Calculated properties

r2SCAN gives Hf(SeO3)2 (hafnium selenite) in P2_1/c, monoclinic a ρ of 5.08 g/cm³, an energy relative to competing phases of -73 meV per atom and a cohesive energy (E_coh) of 4.97 eV/atom. PET-OMAD predicts that VBO4 in I-4, tetragonal (temperature: 1200) has a linear thermal expansivity α averaged over 300–1200 K in MD with a foundation potential of -10.1 ppm/K and a max-to-min spread Δα of the unit-cell axial expansivities between 300 and 1200 K in MD simulations using a universal potential of 1.2 ppm/K. r2SCAN predicts that LaCoNi4 in P6/mmm, hexagonal has a cell volume per atom of 14 Å³/atom. PBEsol predicts that EuZr(BO3)2 in R-3c, rhombohedral has a non-f band gap (PBEsol, valence from the Hubbard-I limit) of 4.7 eV. LDA against the same mixture predicts that BaLu2ZnO5 in Pnma, orthorhombic (compare: mixture) has a LDA energy relative to the mixture of competing phases of -14 meV per atom. r2SCAN predicts that MgTiF6 (magnesium hexafluorotitanate) in Imma, orthorhombic has a formation energy from the elements of -3.7 eV/atom. r2SCAN predicts that K2PtS2 in Immm, orthorhombic has an electronic dielectric permittivity ε_el (r2SCAN meta-GGA) of 5.02. r2SCAN predicts that BaOsO3 in Pm-3m, cubic has a formation energy from the elements of -1.9 eV/atom. r²SCAN+D4 predicts that (HNO3)2(Cl2) in P2_1/c, monoclinic has a formation energy from the elements of -0.4 eV/atom. r2SCAN predicts that BaAu2SnS5 in C2221 has a ρ of 6.04 g/cm³, an energy relative to competing phases of 44 meV per atom and a cohesive energy (E_coh) of 3.75 eV/atom. PBE0 predicts that SrThF6 in P-6m2, hexagonal has a calculated bandgap of 8.8 eV. In the lab, BiAlO3 (R3c) shows a density of 8.201 g/cm³ (perovskite, from unit-cell volume). r2SCAN predicts that rhombohedral perovskite BiAlO3 has a ρ of 8.47 g/cm³, an energy relative to competing phases of 53 meV per atom and a cohesive energy (E_coh) of 5.14 eV/atom. PBEsol predicts that Y2ZnGe2 in P4/mbm has a calculated bandgap of 0.0 eV. Experimentally, SrGaBO4 (Pccn) has a volume of 14.18 Å³/atom (diffraction). r2SCAN gives SrGaBO4 in Cc a cell volume per atom of 12 Å³/atom. r2SCAN predicts that HfTaSe in P4/nmm, tetragonal has a formation energy from the elements of -0.9 eV/atom. r2SCAN gives HfCoSn in P-62m, hexagonal (spin-restricted) a ρ of 11.57 g/cm³, a cohesive energy (E_coh) of 5.13 eV/atom and an electronic density of states at the Fermi level N(E_F) of 0.29 per eV per atom.